First-principles data

formula; space group; system; measured; theory; remark; result
trigonal WMoS2Te2; P3m1; (0001) in-plane biaxial strain of -1%; -; PBE+D3(BJ); -; (0001) out-of-plane strain 0.385 %
Ba2Mn2Sb3Bi; Immm; +3% biaxial strain in the (001) plane, other dimensions held; -; PET-OMat-S (machine-learned potential); -; "elastic strain energy 12.24 meV/atom; mean in-plane stress (negative in compression) 1.937 GPa"
trigonal MgGe2ZrO5; P3m1; (0001) in-plane biaxial strain of +0.75%; -; r2SCAN+rVV10; -; "a-axis length 3.230 angstrom; c 15.13 angstrom; ρ_calc 4.139 g/cm^3; mean nearest-neighbour distance 2.027 angstrom; minimum first-shell distance around Ge 2.051 angstrom; maximum first-shell bond length around germanium 2.054 angstrom"
GeSb2Se2Te2; -; ultrathin sheet, uniaxial Δa/a0 = +1.5%, with a the shortest lattice vector; -; rVV10; -; lowest ω_opt(Γ) (< 0 if imaginary) 27.40 1/cm
Pb4SnSe5; I4/mmm; +1.6% biaxial strain in the (001) plane; -; DFT (PBEsol); -; volume per atom 28.8 Å³/atom
orthorhombic MgCdF4; Cmmm; -; -; SevenNet-l3i5 (machine-learned potential); without LO-TO splitting; maximum zone-center phonon frequency (no LO-TO splitting) 472 1/cm
AgCuCd; Imma; -; -; MACE-MPA-0 (machine-learned potential); -; lowest ω_opt(Γ) (< 0 if imaginary) -39.98 1/cm
orthorhombic Sb2Se3; Pnma; -0.75% biaxial strain in the (100) plane; unstrained Sb2Se3 (Pnma): volume = 27.09 Å³/atom (diffraction); r2SCAN+D3(BJ); -; volume per atom 27.4 Å³/atom
InGaAl2As2Sb2; C2; -; -; DFT (PBEsol); doubtful: it includes the strain energy of another functional's geometry; ΔEf -0.21 eV/atom
orthorhombic SnGe2SiO8; Cmmm; ε = -1.5% along [100], all other strain components zero; -; DFT (LDA); -; "elastic strain energy 3.532 meV/atom; axial stress under uniaxial loading (tensile positive) -8.061 GPa"
zinc-blende ZnO; -; -; ZnO (P63mc): shear modulus = 45.6 GPa (polycrystal, 298 K), Young's modulus = 116 GPa (ceramic, 298 K, 1.8% porosity); DFT (PBEsol); -; "modulus of rigidity (Hill average) 39.54 GPa; VRH Young's modulus 108.8 GPa; C11 170.9 GPa; C12 132.5 GPa; C44 63.81 GPa"
ScSbSeTe2; P21/m; -; -; PET-OMAD-S+D3(BJ) (machine-learned potential); without LO-TO splitting; maximum zone-center phonon frequency (no LO-TO splitting) 255 1/cm
Cd2Hg2SeTe3; R3m; +1.5% biaxial strain in the (0001) plane, other dimensions held; -; Stillinger-Weber (force field); -; "elastic strain energy 4.612 meV/atom; mean in-plane stress (negative in compression) 1.485 GPa"
rhombohedral BeGeAs2; R3m; -; -; DFT (PBE); -; average DOS within approximately ±0.2 eV of the Fermi level 0.058 states/eV per atom
TaC; P63/mmc; -; TaC (fcc, Fm-3m): density = 14.5 g/cm³; DFT (PBEsol); -; "a-axis length 3.684 angstrom; c 4.389 angstrom; ρ_calc 12.43 g/cm^3; mean nearest-neighbour distance 2.127 angstrom"
trigonal Pb3Si3C2; P3m1; -; -; WC; doubtful: it includes the strain energy of another functional's geometry; ΔEf 0.32 eV/atom